DFT results

* cubic MgCr2O4 (magnesium chromite) in Fd-3m, cubic: vdW-DF2 formation energy -2.6 eV per atom [experimental value: formation enthalpy = -418.54 kcal/mol (298 K)]
* cubic YB6 (yttrium hexaboride) in Pm-3m, cubic: vdW-DF-cx bulk modulus B 174 GPa [experimental value: bulk modulus = 165.9 GPa (cubic CaB6-type, 300 K, synchrotron X-ray diffraction in diamond anvil cell)]
* orthorhombic copper germanate in Pmma, orthorhombic: revPBE (remark: it relaxed far from the starting structure; of the electrons alone, at long wavelengths) refractive index 2.01, refractive index anisotropy (Δn) 0.962
* CaWO4 in I41/a: HSE06 ε(0) 10 [experimental value: static permittivity = 10.7 (powder, microwave permittivity measurement)]